crystal  symmetry  system  method  remark  result  expt.
YCo2Si2  I4/mmm  -  RPBE  -  unit-cell edge length a 3.9061 Å; c-axis lattice parameter 9.8294 Å  a = 3.888, c = 9.734 Å (powder, X-ray diffraction)
perovskite SrTiO3 with 1 Al for Ti and 1 Ta for Ti in 4 formula units  -  lowest arrangement found, stress-free, space group P4/m, pseudocubic axes a ≤ b ≤ c  r²SCAN+rVV10  not checked against measurements  lattice parameter along the a axis 3.874 Å; b-axis lattice constant 3.874 Å; c-axis lattice constant 3.917 Å; V/Z 58.80 Å³; mean interoctahedral B–X–B bond angle 172.6 degrees  -
polar orthorhombic (Pca21) HfO₂ with La on 6.25% of the cation sites and W on 3.12% of the cation sites  -  zero pressure, one Hf₂₉La₂WO₆₄ SQS  r²SCAN+rVV10  not checked against measurements  cell parameter a 5.263 Å; b lattice parameter 5.062 Å; c-axis lattice parameter 5.082 Å  -
polar Pca2₁ Hf₀.₅Zr₀.₅O₂ containing Be on 3.12% of cation sites together with compensating O-site vacancies on 1.56% of O sites  -  zero pressure, one Zr₁₆Hf₁₅BeO₆₃ SQS  r²SCAN  not checked against measurements  cell parameter a 5.261 Å; b lattice parameter 5.049 Å; c-axis lattice parameter 5.096 Å  -
Be-doped zinc-blende ZnO (41.7% of cations replaced)  -  zero pressure, one Zn₂₈Be₂₀O₄₈ SQS  DFT-LDA  not checked against measurements  cell parameter a 4.180 Å  -
Fe3C-type Pd₃Si  -  with b the longest axis and c the shortest  r²SCAN  -  unit-cell edge length a 5.832 Å; b lattice parameter 7.549 Å; c-axis lattice parameter 5.275 Å  a = 5.735, b = 7.555, c = 5.26 Å (diffraction, on the paper's own axes)
B3-type AlN with cation-site occupancies of 25% Mg and 25% Hf  -  zero pressure, one Al₂₄Mg₁₂Hf₁₂N₄₈ SQS  r²SCAN  not checked against measurements  cell parameter a 4.596 Å  -
180° domain wall on the (010) plane of Pca2_1 Hf₀.₈₂₁Ce₀.₁₇₉O₂  -  wall type with switched tetragonal distortion and zero relative shift of the polar layers, equivalent locally to Pbca, one random distribution of the cations, 168 sites in the model  r²SCAN+rVV10  -  a-axis lattice constant of the single-domain state 5.285 Å; lattice constant b (of a single domain) 5.098 Å; single-domain lattice constant c 5.134 Å  -